Compound & Space group & observed & Functional & Result \\
\hline
FeSiO3 & Pbca & volume = 10.94 Å³/atom (diffraction) & DFT-r2SCAN & V/N 11 Å³ per atom \\
Lu$_5$Ge$_3$ & P6$_3$/mcm & a = 8.24, c = 6.17 Å (hexagonal) & optB86b-vdW & a-axis length 8.228 Å; unit cell dimension c 6.147 Å \\
Ca$_2$CuO$_3$ & Immm & ordered moment = 0.09 μB (quasi one-dimensional corner-sharing Cu-O chain structure, single crystal, for Cu, zero-field muon spin relaxation) & vdW-DF-cx & spin magnetic moment of Cu 0.21 μB \\
orthorhombic CaZrO3 & Pnma & a = 4.02 Å (perovskite, on the paper's own axes) & r2SCAN+D4 & a-axis length 5.760 Å; b lattice parameter 7.997 Å; unit cell dimension c 5.568 Å \\